Crystal  Space group  Case  Method  Remark  Result  experimental value
Zr2CoSi2  C2/m  +1.5% uniaxial strain along [001]  r²SCAN  -  average volume per atom 16.0 A^3/atom  -
rhombohedral NiMoH₆  R3̄m  -  PBEsol  -  bulk modulus 165 GPa  -
MoRu2  C2/m  +3% uniaxial strain along [100]  AM05  -  average volume per atom 14.2 A^3/atom  -
Ba2Ga7Sn  P-4m2  -  PET-OMat-S (machine-learned potential)  without LO-TO splitting  highest optical phonon frequency at Γ 186 1/cm  -
monoclinic Cu₂CdGeS₄ (copper cadmium germanium sulfide)  C2  -  r²SCAN  -  average volume per atom 19.9 A^3/atom  Cu2CdGeS4 (Pmn21): volume 19.85 Å³/atom (diffraction)
rhombohedral VCoNiSi₃  R3m  -  HSE06  -  calculated energy gap 0.27 eV  -
monoclinic Mn₄Fe₈NiPd  C2  -  MACE-MPA-0 (machine-learned potential)  -  average volume per atom 11.8 A^3/atom  -
monoclinic Pb₄CdTe₅  C2/m  -  MACE-MPA-0 (machine-learned potential)  -  bulk modulus 39 GPa  -
double perovskite strontium aluminum niobate  -  biaxially strained by +3% in the (001) plane, cell otherwise fixed  PBEsol  -  calculated energy gap 2.89 eV  -
GeF4  C2/c  +3% biaxial strain in the (010) plane  GAM  -  CBM effective mass 0.77 mₑ  -
rhombohedral Ta₆Al₇  R3̄m  [112̄0] axis strained uniaxially by -3%  PET-OMat-S (machine-learned potential)  -  average volume per atom 16.1 A^3/atom  -
monoclinic C₁₀H₄F₃NO₂S  P2₁/c  pressure: 2 GPa  HSE06+D3(BJ)  -  calculated lowest direct bandgap 3.760 eV  -
LTO La₂NiO₄  -  -  PBEsol  -  average volume per atom 12.9 A^3/atom  volume 13.44 Å³/atom (diffraction)
HP-clinoenstatite magnesium metasilicate  -  -  LDA  -  calculated lowest direct bandgap 4.878 eV  MgSiO3 (enstatite, Pbca): band gap 8.8 eV (300 K, normal-incidence specular reflectance)
Co3N  P6322  -1.6% biaxial strain in the (10-10) plane  HSE06  -  calculated energy gap 0.00 eV  -
tetragonal Nb₄Ir₄Ga₂BiSb  I4̄  sheared by +4.5% between the [110] and [001] axes  HSE06  -  mean nearest-neighbour distance 2.575 Å; shortest Nb nearest-neighbour distance 2.519 Å; longest Nb–X distance (X = first-shell neighbor) 3.131 Å  -
InSbSe2  R3m  -  optB88-vdW  -  calculated energy gap 0.34 eV  -
tetragonal Hf₄MoSi₃  I4/mcm  biaxially strained by +1.6% in the (110) plane, cell otherwise fixed  r²SCAN  -  DOS near E_F (about ±0.4 eV) 0.499 states/eV per atom; average of the two in-plane principal stresses (tension taken as positive) 6.080 GPa  -
trigonal BaAgAlF₆  P312  pressure: 1.5 GPa  mTASK  -  calculated lowest direct bandgap 5.629 eV  -
CaCoNiGe2  I-4m2  -3% biaxial strain in the (001) plane  PET-OMat-S (machine-learned potential)  -  E_strained − E_unstrained 8.763 meV per atom; average of the two in-plane principal stresses (tension taken as positive) -3.039 GPa  -
Ca2SnO4  I4/mmm  -  PBEsol  -  direction-averaged hole mass m_h (harmonic mean) 1.238 mₑ  -
tetragonal Ba₂ZrGeO₆  P4/mmm  -  SevenNet-0 (machine-learned potential)  -  G_H 91.65 GPa; Young's modulus (Voigt–Reuss–Hill average) 229.1 GPa; c11 285.1 GPa; c12 78.16 GPa; c13 95.94 GPa; c33 262.8 GPa  -
orthorhombic Sr₄Ag₆AlGa  Fmm2  -  PBEsol  -  ΔE_f -0.26 eV atom⁻¹  -
SrCd5Bi4  P-3m1  -  r²SCAN  -  calculated energy gap 0.00 eV  -
rhombohedral ordered Rb₀.₈Na₀.₂H  R3̄m  -  r²SCAN  -  direction-averaged hole mass m_h (harmonic mean) 1.587 mₑ  -
V2MoSi  Ama2  -  WC  -  DOS near E_F (about ±0.2 eV) 0.764 states/eV per atom  -
Sb4As2TeS3  Cm  +1.6% uniaxial strain along [010]  vdW-DF-C09  doubtful: the gap is so narrow that the bands may be crossed or inverted  calculated energy gap 0.13 eV  -
trigonal TaHf₇N₄  P3m1  +1.6% biaxial strain parallel to (0001)  PET-OMat-S (machine-learned potential)  -  average volume per atom 15.6 A^3/atom  -
BaLa2O4  Cmcm  -  DD-r2SCANH  -  calculated lowest direct bandgap 4.941 eV  -
Hf4GaGeSi2  P-6m2  -  r²SCAN  -  volumetric mass density 9.554 g/cm^3; mean nearest-neighbour distance 2.678 Å; cell length a 3.693 Å; c-axis lattice parameter 13.43 Å; average distance from the Si site to its 6 nearest neighbors 2.641 Å  -
rhombohedral Sr₂PtAg  R3m  -  PBEsol  -  ΔE_f -0.41 eV atom⁻¹  -
NpH2  Fm-3m  +1.6% biaxial strain in the (001) plane  MACE-MPA-0 (machine-learned potential)  not the ground state  average volume per atom 12.2 A^3/atom  -